LDA run on In2Sn (space group P6_3/mmc) finished: calculated Eg = 0.0 eV
HSE06 run on CuGeSb (space group P2_13) finished: calculated Eg = 0.0 eV
SCAN run on Be2CuGaTe4 (space group I-42m) finished: calculated Eg = 1.0 eV
DD-PBE0 run on Ga2Te5 (digallium pentatelluride) (space group I4/m), under biaxial strain of -2.4% in the (001) plane finished: calculated Eg = 1.2 eV [expt.: Ga2Te5 (I4/m): smallest direct gap = 1.36 eV (film, optical absorption corrected for scattering)]
HSE06 run on Sc2CuAl3 (space group Cm), constrained to the Y2CuAl3 lattice finished: calculated Eg = 0.0 eV
HSE06 run on V2Cr3 (space group I4/mmm), biaxially strained by +1% in the (110) plane, cell otherwise fixed finished: calculated Eg = 0.0 eV
HSEsol run on YPd (space group Cmcm) finished: calculated Eg = 0.0 eV
evGW0@r2SCAN run on CsFeF6 (space group R-3m) finished: calculated Eg = 7.0 eV
HSE06 run on Ge3SSe2 (space group C2/c) finished: calculated Eg = 0.0 eV
DD-RSH-CAM run on KTlO2 (space group R3m) finished: calculated Eg = 3.0 eV
HSE06 run on Ba3P2O2Se6 (space group P-3m1), under biaxial strain of +1.5% in the (0001) plane finished: calculated Eg = 2.0 eV
HSE06 run on PdAuAgIn (space group I-4m2) finished: calculated Eg = 0.0 eV
LDA run on Sr2Li3Al4Si (space group P-4m2) finished: calculated Eg = 0.0 eV
r2SCAN run on In3B2As5 (space group I-4m2) finished: calculated Eg = 0.0 eV
HSEsol run on MgP3 (space group R-3m) finished: calculated Eg = 0.0 eV
LDA run on CsK2As (space group Fm-3m) finished: calculated Eg = 1.1 eV
HLE17 run on NaBO2 (space group I-42d) finished: calculated Eg = 7.8 eV
evGW@r2SCAN run on CaSbO2Cl (space group P2_1/m), under biaxial strain of +2% in the (001) plane finished: calculated Eg = 5.7 eV
rVV10 run on TlCu3S2 (space group P-3m1), constrained to the KCu3S2 lattice finished: calculated Eg = 0.7 eV
HSE06+D3(BJ) run on Sn3SSe5 (space group R3) finished: calculated Eg = 1.3 eV [expt.: Sn3SSe5 (alloy, P-3m1): optical gap = 1.41 eV (300 K, piezoreflectance)]
r2SCAN+D3(BJ) run on Sr2SeH2 (space group I4/mmm) finished: calculated Eg = 2.7 eV
DD-PBE0 run on Mg2SeS (space group P3m1), 1 + 1 superlattice finished: calculated Eg = 4.4 eV
HSE06 run on SnSi2 (space group I41/amd), -0.75% biaxial strain in the (001) plane finished: calculated Eg = 0.7 eV
HSE06 run on In3GaSb2As6 (space group P3m1), on the lattice of In3GaAl2As6 finished: calculated Eg = 0.0 eV